When Y6IrO12 (yttrium iridium oxide) (space group R-3, #148) (+4.5% uniaxial strain along [0001], other dimensions held) is calculated with optPBE-vdW, the largest local magnetic moment (spin contribution) is 1.574 μ_B.
We ran r²SCAN on Sr4In3AuN4 (strontium indium gold nitride) (space group I4mm, #107) (-0.75% biaxial strain in the (001) plane) and found that its lattice strain Δd/d_0 of the (001) planes is 0.434 %.
When Sr4TiCoO8 (strontium titanium cobalt oxide) (space group Cmmm, #65) is calculated with SOGGA11, the calculated band gap E_g is 0.00 eV.
We ran HISS on Y2Mn3OsSi4 (space group P-4m2) (remark: doubtful) and found that its average volume per atom is 17.2 A^3/atom.
When MgHfO3 (space group P4mm) is calculated with GGA-PBEsol, the calculated band gap E_g is 1.98 eV.
When RaMnSO6 (space group P312) (at 6 GPa) is calculated with GGA-PBEsol, the average volume per atom is 12.4 A^3/atom.
When wurtzite-stannite CdCu2SiS4 (at 7.5 GPa) is calculated with r²SCAN, the average volume per atom is 17.7 A^3/atom. When CdCu2SiS4 (Pmn21) at ambient pressure is measured, the volume is 19.24 Å³/atom (diffraction).
When intermetallic MoNi3 (space group Pmmn, #59) (+2.4% biaxial strain in the (010) plane) is calculated with PET-OMat-S (machine-learned potential), the average volume per atom is 12.2 A^3/atom. Measurements on unstrained MoNi3 (Pmmn) find a volume of 11.90 Å³/atom (diffraction).
When Cu3AgIn5 (space group I-4m2) is calculated with PET-OMat-S (machine-learned potential), the minimum optical phonon frequency ω_min at the Γ point (imaginary modes negative) is 45.06 1/cm.
When AgSnBi2Te4 (silver tin bismuth telluride) (space group P2/m, #10) (at 4 GPa) is calculated with r²SCAN, the D(E) averaged from about 0.2 eV below to about 0.2 eV above E_F is 0.571 states/eV per atom.
We ran r²SCAN on MnZn3Te2Se2 (space group Cmm2) (on the lattice of MnNi3Te2Se2) and found that its bulk modulus B_0 is 85 GPa.
When HfPtS4 (hafnium platinum sulfide) (space group P-3m1, #164) is calculated with r²SCAN+rVV10, the calculated smallest direct gap is 1.596 eV.